- La4Ag2MgGa [R-3m, No. 166]: DFT (PBEsol) computed bandgap energy 0.00 eV
- PuSb [Fm-3m, No. 225]: r2SCAN meta-GGA net magnetic moment μ 2.50 Bohr magnetons per atom [lab value: net moment = 0.335 μB/atom (by magnetisation measurements)]
- SnGe2Si3N8 [Pm, No. 6]: MACE-MPA-0 (machine-learned potential) elastic-constant Debye temperature TD 569.0 K
- MnCdAl2 [I4/mmm, No. 139]: PBEsol+SOC (remark: not the ground state) computed bandgap energy 0.00 eV
- Mg7S5Se2 [R-3m], -2.4% biaxial strain in the (0001) plane, other dimensions held: r2SCAN meta-GGA computed bandgap energy 2.56 eV
- Ag2O3 [Fdd2, No. 43], -1% (100) biaxial strain: HSE06 hybrid DFT computed lowest direct bandgap 1.934 eV
- Sn5S7 [P-3m1], +0.8% biaxial strain in the (0001) plane: rev-vdW-DF2 (remark: doubtful) strain energy per atom 0.880 meV/atom
- Ba2MnZnO2SeS [P3m1, No. 156], AFM, alternating (0001) planes: r2SCAN meta-GGA a 4.159 Å, lattice parameter c 24.26 Å, density ρ 4.916 g/cc, average nearest-neighbour interatomic distance 2.225 Å
- BaCdSb2 [P4/nmm, No. 129]: DFT (PBEsol) formation enthalpy -0.64 eV atom⁻¹
- Sb [Im-3m]: SCAN V/N 26.3 A^3/atom [lab value: Sb (R-3m): volume = 30.21 Å³/atom (299 K, diffraction)]
- LiGe2P3 [Cc, No. 9]: PET-OMat-S (machine-learned potential) formation enthalpy -0.18 eV atom⁻¹
- cubic double perovskite Sr2AlNbO6, uniaxially strained by +2.4% along [111]: HSE06 hybrid DFT (remark: doubtful: the result may have an error that comes from the set-up or the analysis) electron band mass 0.88 m0
- RuNi3Cu3 [I4mm, No. 107]: MACE-MPA-0 (machine-learned potential) formation enthalpy 0.12 eV atom⁻¹
- NaAlSSe [R3m, No. 160]: HSE06 hybrid DFT computed bandgap energy 2.63 eV
- Ti2Co3Ge [P63/mmc, No. 194]: SevenNet-0 (machine-learned potential) C44 40.96 GPa, νH 0.364, polycrystalline longitudinal elastic wave velocity vl 6.038 km/s, transverse elastic wave velocity in the polycrystal 2.792 km/s, elastic-constant Debye temperature TD 399.4 K
- Mg2CdH6 [Fm-3m, No. 225]: r2SCAN meta-GGA formation enthalpy 0.39 eV atom⁻¹
- PtB2SiO6 [R-3]: TPSS (remark: doubtful: it includes the strain energy of another functional's geometry) formation enthalpy -1.77 eV atom⁻¹
- Ba2MnB2O6 [C2/m], spins alternating (001) planes: LDA+U largest local magnetic moment (spin contribution) 4.609 μB
- CaSn2S3 [P-3m1, No. 164]: HISS V/N 24.3 A^3/atom
- Hf3SiO [Cmcm]: DFT (PBEsol) DOS near EF (about ±0.2 eV) 0.305 states/eV per atom
- UOsGa5 [P4/mmm, No. 123], +2% (100) biaxial strain: DFT (PBEsol) lattice parameter c 6.742 Å, density ρ 10.15 g/cc, average nearest-neighbour interatomic distance 2.661 Å, shortest bond length from Ga to its first coordination sphere 2.528 Å, distance from Ga to its farthest first-shell neighbor 3.071 Å, (100) out-of-plane strain -1.204 % [lab value: unstrained UOsGa5 (HoGa5Co type, P4/mmm): a = 4.318, c = 6.813 Å]
- W2Ru5Al [Amm2], on the lattice of W2Ru5Co: r2SCAN meta-GGA compression modulus 350 GPa
- In2Al6As7P [P3m1, No. 156]: r2SCAN meta-GGA density ρ 4.115 g/cc, average nearest-neighbour interatomic distance 2.471 Å, a 4.060 Å, lattice parameter c 26.76 Å, ⟨dNN⟩ (P site, 4-fold coordination) 2.481 Å
- GaAl4As2Sb3 [I-4m2], -0.5% biaxial strain in the (001) plane: AK13 directionally averaged hole effective mass (harmonic mean) 0.264 m0
- Pd5AuP [P4/mmm, No. 123]: DFT (PBEsol) compression modulus 194 GPa
- VNb2WSe8 [Pmm2, No. 25]: HSE06+D3(BJ) largest local magnetic moment (spin contribution) 1.606 μB
- LaNiAs2 [P4/nmm, No. 129], -1% (001) biaxial strain: SCAN+rVV10 DOS near EF (about ±0.2 eV) 0.699 states/eV per atom
- Ti2AsPSe8 [C2/m, No. 12], -3.6% (001) biaxial strain: rev-vdW-DF2 V/N 21.0 A^3/atom
- C8H20AsLiO4 [C2/c], at 6 GPa: SevenNet-l3i5+D3(BJ) (machine-learned potential) V/N 6.5 A^3/atom
- PbCrS2 [P4/nmm]: mBEEF (remark: doubtful: it includes the strain energy of another functional's geometry) formation enthalpy -0.54 eV atom⁻¹
- Y2ScGaN4 [Cmmm]: r2SCAN meta-GGA transverse elastic wave velocity in the polycrystal 4.238 km/s, elastic-constant Debye temperature TD 597.3 K
- Au3BiTe4 [C2/m, No. 12]: r2SCAN meta-GGA formation enthalpy -0.10 eV atom⁻¹